First-principles data

DFT-PBEsol predicts that TaPd5 (Cmmm, orthorhombic) has a density of states within about 0.2 eV of the Fermi level of 0.523 states/eV per atom.
r2SCAN+D3(BJ)-ATM gives Ti3W (Immm) a density of states within about 0.2 eV of the Fermi level of 1.258 states/eV per atom and a mean Fermi velocity of 2.775 10⁵ m/s.
DFT-PBEsol predicts that ordered Cs0.25Rb0.75Br2 (Cm, monoclinic) has a lowest optical phonon at the zone centre (negative if imaginary) of 17.54 cm⁻¹, a mean electronic relative permittivity of 3.971 and a long-wavelength refractive index (mean over directions) of 1.993.
DFT (LDA) gives ZrSnSe4 (P-1, triclinic) a density of states within about 0.4 eV of the Fermi level of 0.327 states/eV per atom.
DFT-PBEsol predicts that TiPdGe (P63/mmc) (remark: doubtful) has a density of states within about 0.2 eV of the Fermi level of 0.764 states/eV per atom.
MACE-MPA-0 (machine-learned potential) gives KCa4Sb3 (P4/mmm) a lowest optical phonon at the zone centre (negative if imaginary) of -38.33 cm⁻¹.
vdW-DF-cx gives HfV2MoO6 (R3) (remark: doubtful) a largest spin moment on one atom of 1.862 μB.
SCAN+rVV10 gives Th2NAsO (P3m1, trigonal) ((0001) in-plane biaxial strain of +1.5%, no out-of-plane cell relaxation) an energy relative to the unstrained cell of 8.152 meV/atom and a mean in-plane stress, positive in tension of 4.441 GPa.
PET-OMat-S (machine-learned potential) predicts that WMoC2 (P-6) has a volume of 11.2 Å³/atom.
PET-OMat-S (machine-learned potential) predicts that Ti6Ni4InGa (I4/mmm) has a transverse speed of sound in a polycrystal of 2.408 km/s and an elastic Debye temperature of 327.7 K.
DFT (LDA) gives Ca6MgCd3InGa (I4mm, tetragonal) an energy of formation of -0.40 eV/atom.
hybrid DFT (HSE06) gives TaSn3S5Te3 (Pm, monoclinic) (remark: doubtful: it includes the strain energy of another functional's geometry) an energy of formation of -0.42 eV/atom.
DFT (LDA) gives MgV2S6 (C2/m, monoclinic) a calculated smallest direct gap of 0.736 eV.
PET-OMat-S (machine-learned potential) predicts that ordered ZnSe0.25Te0.75 (R3m, rhombohedral) has an energy of formation of -0.52 eV/atom.
DFT (LDA) predicts that CsKSb2SSe3 (P1) (-1.5% biaxial strain in the (001) plane) has a volume of 32.0 Å³/atom.
SCAN+rVV10 gives GaSb6P2As5 (R3m, rhombohedral) (remark: doubtful: it includes the strain energy of another functional's geometry) an energy of formation of 0.21 eV/atom.
HISS gives ZnHg6Te7 (R3m, rhombohedral) a mean electron mass of 0.03 m_e.
DFT (r2SCAN) gives TaIrNiZn (I-4m2) (remark: doubtful) a phonon-limited resistivity at 300 K of 39.9 μΩ cm.
hybrid DFT (HSE06) gives HfNiZn2 (F-43m, cubic) a density of states within about 0.2 eV of the Fermi level of 0.306 states/eV per atom, a mean Fermi velocity of 5.515 10⁵ m/s, a shear modulus (Hill average) of 44.26 GPa, a Young's modulus (Hill average) of 119.4 GPa, an elastic constant C11 of 161.0 GPa and an elastic constant C12 of 117.1 GPa.
r2SCAN+D3(BJ)-ATM predicts that YCuOTe (P4/nmm, tetragonal) has a lowest optical phonon at the zone centre (negative if imaginary) of 53.34 cm⁻¹, a mean electronic relative permittivity of 7.975, a long-wavelength refractive index (mean over directions) of 2.824 and a birefringence (extraordinary less ordinary index) of -0.194.
hybrid DFT (HSE06) gives Li3AuSe2 (R-3c, rhombohedral) a calculated smallest direct gap of 3.278 eV.
hybrid DFT (HSE06) predicts that Mo2SSeTe2 (R3m, rhombohedral) ((0001) in-plane biaxial strain of +2.4%, no out-of-plane cell relaxation) has a calculated smallest direct gap of 1.069 eV.
r2SCAN+rVV10 predicts that PtGaGe (F-43m, cubic) (in the unit cell of CoGaGe) has a density of states within about 0.2 eV of the Fermi level of 0.291 states/eV per atom, a mean Fermi velocity of 10.16 10⁵ m/s, a Drude plasma energy (mean over directions) of 7.925 eV and a resistivity times mean free path, ρλ (mean over directions) of 9.012 10⁻¹⁶ Ω m².
GFN1-xTB (tight binding) gives graphite (C) (P6_3/mmc, hexagonal) (uniaxially strained by +2% along [1-100]) a volume of 8.7 Å³/atom. When unstrained C (P63/mmc) is measured, the volume is 8.82 Å³/atom (diffraction).
TM predicts that Lu2TeSeH2 (P-6m2, hexagonal) (1/1 superlattice) has a mean electron mass of 0.23 m_e.
hybrid DFT (HSE06) predicts that C54 TiSi2 (uniaxially strained by -1.2% along [001]) has a density of states within about 0.2 eV of the Fermi level of 0.292 states/eV per atom.
hybrid DFT (HSE06) predicts that NiNb (P2_1/m, monoclinic) has an energy of formation of -0.09 eV/atom. Experimentally, Nb6.5Ni6.5 (alloy, R-3m) has a formation enthalpy of -293.8 kJ/mol (calorimetry).
PET-OMat-S (machine-learned potential) gives MnRh2Al3 (P4/mmm, tetragonal) an energy of formation of -0.80 eV/atom.
HISS predicts that CaMgGe (P6_3/mmc, hexagonal) has a volume of 23.5 Å³/atom.
PET-OMat-S (machine-learned potential) gives Ti2CoRuPt2Al2 (C222, orthorhombic) (remark: doubtful: it relaxed to a cell whose proportions differ from the given one's by over 8%) a transverse speed of sound in a polycrystal of 2.680 km/s and an elastic Debye temperature of 368.6 K.
DFT (r2SCAN) gives ScF3 (Pm-3m, cubic) a highest zone-centre vibration of the computed cell of 643.9 cm⁻¹.
hybrid DFT (HSE06) predicts that MgAg2SnTe4 (I-4, tetragonal) has a volume of 33.7 Å³/atom.